TiPtSi (space group F-43m), -1% uniaxial strain along [001] / DFT-PBE / static permittivity: 23.4
EuPdSn (space group No. 62) / PBE+U / energy of formation: -0.77 eV per atom
rubidium zinc fluoride (space group No. 221), lattice fixed to that of RbCdF3 / LDA+U / calculated band gap: 3.65 eV
sodium carbonate (space group No. 12), biaxially strained by +2.4% in the (001) plane / MACE-MPA-0 (machine-learned potential) / energy relative to the unstrained cell: 4.450 meV/atom / mean in-plane stress, positive in tension: 2.359 GPa
SnGeSe2, freestanding sheet, uniaxial ΔL/L_0 = +0.8% along the in-plane direction orthogonal to a shortest lattice vector / CHGNet 0.3.0 (machine-learned potential) (remark: without LO-TO splitting) / top optical phonon: 169 cm⁻¹
CaCdS2O8 (space group No. 38), ε_[100] = +2.4%, uniaxial / DFT-PBEsol / volume: 12.6 Å³ per atom
CaF2-type PtGa2, lattice fixed to that of PtAl2 / DFT-PBEsol / density of states within about 0.2 eV of the Fermi level: 0.367 states/eV per atom / mean Fermi velocity: 10.92 10⁵ m/s / shear modulus (Hill average): 23.76 GPa / Young's modulus (Hill average): 67.54 GPa / elastic constant C11: 165.6 GPa / elastic constant C12: 131.7 GPa
HfZr3Ti2N6 (space group No. 8) / PET-OMat-S (machine-learned potential) / energy of formation: -1.77 eV per atom
CdHgTe2 (space group No. 156), biaxially strained by +1.5% in the (0001) plane / DFT-PBEsol / lowest optical phonon at the zone centre (negative if imaginary): 20.96 cm⁻¹
C40 chromium disilicide, ε_[0001] = -1.2%, uniaxial / PET-OMat-S+D3(BJ) (machine-learned potential) / lowest optical phonon at the zone centre (negative if imaginary): 219.2 cm⁻¹
LaNi2Si2 (space group No. 139), under 3 GPa / DFT-PBE / lattice constant a: 4.091 Å / density: 6.466 g/cm³ / mean distance to the nearest neighbour: 2.501 Å / mean distance from the La site to its 16 nearest neighbours: 3.154 Å [observed: LaNi2Si2 (I4/mmm) at ambient pressure: a = 4.112, c = 9.712 Å (polycrystal, Guinier powder X-ray diffraction)]
MnZrO3 (space group No. 161), biaxially strained by -2% in the (0001) plane / DFT-PBE / lattice constant a: 5.297 Å / lattice constant c: 14.90 Å / density: 5.343 g/cm³ / mean distance to the nearest neighbour: 2.056 Å / shortest distance from Zr to its first shell of neighbours: 2.052 Å / longest distance from Zr to its first shell of neighbours: 2.189 Å
In2GaAlS5O (space group Cm) / DFT-PBEsol (remark: doubtful) / hole mass (harmonic mean over directions): 0.662 m_e
In6P5As (space group No. 8), ε_[001] = -1%, uniaxial / DFT-PBEsol / mean electron mass: 0.04 electron masses
Cr7MoN8 (space group No. 8), biaxially strained by +0.75% in the (001) plane / MACE-MPA-0 (machine-learned potential) / energy relative to the unstrained cell: 0.901 meV/atom / mean in-plane stress, positive in tension: 2.311 GPa
Fe2Co2PtNi (space group No. 99), biaxially strained by -2.4% in the (001) plane / DFT-PBE / strain normal to the (001) plane: 3.973 %